Computed values

Task: estimate the r2SCAN result for lanthanum platinum gallium silicide (La2Pt3GaSi4) in Ibam.
Answer: density 9.46 g/cm³, energy above the lowest-energy combination of other phases 10 meV/atom, cohesive energy 5.70 eV per atom and DOS at EF 0.21 per eV per atom

Q: What does HSE06 with spin-orbit coupling where it matters, averaged at 300 K, over all directions give for germanium diarsenide (GeAs2) in Pbam (carriers: holes)?
A: The average effective mass of holes with the HSE06 hybrid functional is 0.58 mₑ.

Q: What does HSE06 give for In5As3S3 in Pmm2?
A: The calculated smallest direct band-gap energy Eg,dir is 0.97 eV and the calculated SOC-corrected band gap is 0.95 eV.

Q: What does r2SCAN give for MoOsZn4 intermetallic in F-43m?
A: The heat of formation is 0.13 eV per atom.

Q: What does r2SCAN give for SnGa4Sb2Te in I-4?
A: The volume is 29.4 Å³ per atom.

Q: What does r2SCAN give for the (001) face of Hf4MnZn3 intermetallic in P4/mmm (remark: on the Hf side of (001), next to Hf and Mn)?
A: The r2SCAN E_act for N2_ads dissociation is 0.25 eV and the final-state energy for N2 dissociation onto adjacent sites (r2SCAN) is -7.29 eV.

When CdTe (F-43m) is measured, the formation enthalpy is -22.1 kcal/mol (zincblende).
Q: What does HSE06 give for zinc-blende cadmium telluride in F-43m?
A: The heat of formation is -0.59 eV per atom.

Task: estimate the r2SCANh result for BiSb3Se6 in P2_1/m.
Answer: calculated band gap Eg 0.96 eV

Task: estimate the r2SCAN result for Ba6CuAg intermetallic in P-31c.
Answer: magnetic moment 0.00 Bohr magnetons per atom

Task: estimate the r2SCAN result for a (100)-oriented CdHg2Te2S surface in Cmc2_1.
Answer: surface formation energy 0.12 J m⁻²

Task: estimate the r2SCAN, against HSE06's band edges result for a fluorine interstitial (F_i) in Ag6SiO8S in I4_1/amd.
Answer: acceptor ionization energy 0.04 eV and deepest defect level measured from the nearest band edge 0.04 eV

Q: What does r2SCAN give for a (11-1)-oriented LaAsO3 surface in P2_1/m?
A: The ionization energy is 5.61 eV.

Q: What does r2SCAN+rVV10 give for CaCu4Zn8 intermetallic in I4/mmm?
A: The magnetic moment is 0.00 Bohr magnetons per atom.

Q: What does HSE06 give for ordered CdSe0.5S0.5 in P-4m2?
A: The calculated smallest direct band-gap energy Eg,dir is 1.76 eV.

Task: estimate the r2SCAN, against HSE06's band edges result for indium on the titanium site (InTi) in ordered Ba0.75Sr0.25TiO3 in I4mm.
Answer: acceptor ionization energy 0.28 eV and deepest defect level measured from the nearest band edge 0.28 eV

Q: What does r2SCAN+rVV10 give for a (101)-oriented Pr12Si5Se28 surface in P1?
A: The surface formation energy is 0.67 J m⁻².

Q: What does r2SCAN give for a (110)-oriented ordered Mg0.5Cd0.5SnP2 surface in I-4?
A: The surface formation energy is 0.75 J m⁻².

Task: estimate the HSE06 result for barium manganese oxide (BaMn2O4) in Pbcm.
Answer: calculated band gap Eg 4.00 eV

Task: estimate the a hydrogen-like model (on r2SCAN+rVV10's band mass) result for interstitial Cu in Ga4Sb3As in P-43m (remark: a hydrogen-like estimate).
Answer: donor ionization energy 0.01 eV and deepest defect level measured from the nearest band edge 0.01 eV

When Ni4Nb2O9 (Pbcn) is measured, the volume is 10.57 Å³/atom (diffraction).
Task: estimate the r2SCAN+rVV10 result for nickel niobium oxide (Ni4Nb2O9) in Pbcn.
Answer: volume 10.4 Å³ per atom

Q: What does r2SCAN give for Ti16CaC8As7 in P-6m2?
A: The magnetic moment is 0.00 Bohr magnetons per atom.

Task: estimate the GW (G0W0@r2SCAN) result for calcium aluminum arsenide (Ca3AlAs3) in Pnma (start: r²SCAN).
Answer: calculated band gap Eg 1.77 eV

As measured, FeSe2 (phase not stated) has a formation enthalpy of -108.7 kJ/mol (298.15 K, derived from measured decomposition enthalpy at 857 K, decomposition calorimetry).
Task: estimate the r2SCAN result for dzharkenite (iron diselenide).
Answer: heat of formation -0.27 eV per atom

Task: estimate the r2SCAN result for a neutral beryllium-site vacancy (VBe) in Be2Y2GeO7 in P-42_1m (Be-rich).
Answer: ΔEf 8.30 eV

Q: What does r2SCAN give for a neutral nitrogen-site vacancy (VN) in Ti9O2N4 in P-3c1 (N-rich)?
A: The ΔEf is 3.75 eV.

Task: estimate the r2SCAN+rVV10 result for the (111) face of indium tin selenide (In2SnSe) in I-42d.
Answer: surface formation energy 0.58 J m⁻²

Q: What does r2SCAN+rVV10 give for YPS in Pnma?
A: The compression modulus is 89 GPa.

Task: estimate the r2SCAN result for dilute-limit Nb incorporation in tantalum aluminum carbide (Ta3AlC) in Cmcm.
Answer: enthalpy of solution of Nb -0.28 eV, solution energy of Nb at the solubility limit 0.38 eV and change in supercell volume due to one Nb atom 0.1 Å^3

Task: estimate the r2SCAN result for perovskite TcCaO3.
Answer: heat of formation -2.43 eV per atom

Q: What does r2SCAN, against HSE06's band edges give for indium on the silicon site (InSi) in beta-silicon nitride?
A: The acceptor ionization energy is 1.05 eV, the deepest defect level measured from the nearest band edge is 1.05 eV, the defect emission peak energy is 3.94 eV and the classical capture barrier is 5.00 eV.

Q: What does r2SCAN give for Na3BiO4 in P2/c?
A: The compression modulus is 70 GPa.

Q: What does r2SCAN give for Ti8NiCu3 in P4/mmm (remark: the magnetic order is undecided)?
A: The magnetic moment is 0.00 Bohr magnetons per atom.